We ran GGA-PBEsol on K2CuBiBr6 (Fm-3m) and found that its conduction-band effective mass is 0.26 m0.
When CuTa (R-3m) is calculated with GGA-PBE, the enthalpy of formation is 0.27 eV/atom.
When NbW (R-3m) is calculated with GGA-PBEsol, the mean atomic volume is 17.0 Å³ per atom.
When Ni3Pd (P4/mmm) (-3.6% strain along [110], no Poisson relaxation) is calculated with GGA-PBE, the net magnetic moment μ is 0.56 μ_B/atom. Experiment gives unstrained Ni0.75Pd0.25 (alloy, Fm-3m) a saturation moment per atom of 0.59 μB.
We ran DFT-LDA on ABW-type AlCsSiO4 and found that its mean atomic volume is 15.3 Å³ per atom. Experimentally, it has a volume of 16.22 Å³/atom (diffraction).
We ran DFT-LDA on ZnLi (Pm-3m) and found that its compression modulus is 46 GPa.
When yttrium scandate (Pm-3m) is calculated with SevenNet-0 (machine-learned potential), the energy relative to the P2/m phase is 373.7 meV per atom.
When AgMn4O8 (R-3m) is calculated with GGA-PBEsol, the mean atomic volume is 12.1 Å³ per atom.
When NiMnInAl (P4/mmm) (+2% (001) biaxial strain) is calculated with WC, the electronic DOS in a window of about ±0.2 eV centered on the Fermi energy is 0.585 states/eV per atom, the degree of spin polarisation around EF is -1.26 % and the maximum site-projected spin moment is 2.857 μB.
We ran GGA-PBE on t-platinum dibismuthide (+1.2% (0001) biaxial strain) and found that its mean atomic volume is 27.4 Å³ per atom. Experiment gives unstrained PtBi2 (Pa-3) a volume of 25.08 Å³/atom (diffraction).
When NbTaSb2 (Imm2) is calculated with revPBE (remark: doubtful: it includes the strain energy of another functional's geometry), the enthalpy of formation is -0.03 eV/atom.
When GeSi11 (P3m1) (cell parameters taken from SnSi11) is calculated with SevenNet-l3i5 (machine-learned potential), the C44 is 42.66 GPa, the Hill-averaged Poisson ratio is 0.239, the polycrystalline longitudinal sound velocity is 7.448 km s⁻¹, the isotropic aggregate VS is 4.364 km s⁻¹ and the Debye temperature from elastic constants is 517.8 K.
We ran DFT-LDA on Mg3CoO4 (Pm) and found that its maximum site-projected spin moment is 2.344 μB.
We ran PET-OMat-S (machine-learned potential) on Mn6GeSi (P4/mmm) (remark: not the ground state) and found that its G_VRH is 74.37 GPa, its E_VRH is 190.1 GPa, its C11 is 197.2 GPa, its C12 is 131.6 GPa, its C13 is 116.6 GPa and its C33 is 170.0 GPa.
When Al2Rh (Fm-3m) is calculated with DFT-LDA, the lowest optical-branch frequency at the BZ center (negative for an imaginary mode) is 255.2 1/cm.
We ran PET-OMat-S (machine-learned potential) on InB5Al2N8 (I-4m2) and found that its enthalpy of formation is -0.63 eV/atom.
We ran HSE06@PBE on Ga3InP3As (Cm) (-3% (001) biaxial strain) and found that its theoretical energy gap is 1.66 eV.
We ran rVV10 on MoWSTe3 (P3m1) (under uniaxial strain of -1% in the [1-100] direction) and found that its average lateral strain is 0.210 %.
When bismuth antimonide (Fm-3m) is calculated with WC (remark: doubtful), the electronic DOS in a window of about ±0.2 eV centered on the Fermi energy is 0.169 states/eV per atom.
When BaSrZr2O6 (Amm2) is calculated with mBJ (remark: doubtful), the hole effective mass (harmonic mean over directions) is 1.592 m0.
We ran GGA-PBE on PdAg4 (Ccce) and found that its electronic DOS in a window of about ±0.2 eV centered on the Fermi energy is 0.287 states/eV per atom.
We ran GGA-PBEsol on Ga2InSc2N5 (R-3m) (cell parameters taken from Sc2InAl2N5) and found that its conduction-band effective mass is 0.46 m0.
When Pt4Se7Te (Cm) (-1.6% (001) biaxial strain) is calculated with rev-vdW-DF2, the mean atomic volume is 20.8 Å³ per atom.
When ScInAu2F6 (Fm-3m) (cell parameters taken from Tl2InScF6) is calculated with vdW-DF-C09, the theoretical energy gap is 0.15 eV.
We ran DFT-LDA on rock-salt strontium selenide (Fm-3m) and found that its hole effective mass (harmonic mean over directions) is 0.389 m0.
When CoNiSi (F-43m) (on the lattice of PtNiSi) is calculated with r2SCAN meta-GGA, the net magnetic moment μ is 0.74 μ_B/atom.
When molybdenum diselenide (R3m) (cell parameters taken from MoS2) is calculated with rVV10, the lowest optical-branch frequency at the BZ center (negative for an imaginary mode) is 171.6 1/cm.
When TiHf2CN2 (I4/mmm) is calculated with r2SCAN meta-GGA, the electronic DOS in a window of about ±0.2 eV centered on the Fermi energy is 0.260 states/eV per atom.
We ran GGA-PBEsol on Al2GeGa5 (P3m1) and found that its enthalpy of formation is 0.18 eV/atom.
When Cu2AgCo (P4/mmm) (5 GPa) is calculated with GGA-PBE, the cell parameter a is 2.642 angstrom, the unit cell dimension c is 7.329 angstrom, the crystal density is 9.539 g/cc, the mean nearest-neighbor separation is 2.535 angstrom, the shortest Co–X distance (X in the first shell) is 2.499 angstrom and the distance from cobalt to the furthest atom in its first coordination sphere is 2.642 angstrom.
We ran HSE06 hybrid DFT on GaScN2 (R-3m) and found that its theoretical energy gap is 2.65 eV.
We ran GGA-PBEsol on GaZn3N (Pm-3m) and found that its cell parameter a is 4.123 angstrom, its crystal density is 6.629 g/cc and its mean nearest-neighbor separation is 2.232 angstrom.